Calculated properties

PBEsol, Reuss's bound at 300 K, on the crystal relaxed again in that run on pyrite-type platinum diarsenide finished: incompressibility = 150 GPa [measured: bulk modulus = 224 GPa (cubic pyrite, powder, synchrotron X-ray diffraction in diamond anvil cell)]
r²SCAN run on GdCd4O(BO3)3 (space group Cm) finished: crystal cohesive energy = 5.30 eV/atom
LAK run on Cd12Ge17B8O58 (space group P-4, tetragonal) finished: calculated smallest direct band-gap energy Eg,dir = 2.81 eV
MS2 run on cesium bismuth bromide (space group P-3m1, trigonal) finished: enthalpy of formation = -1.31 eV/atom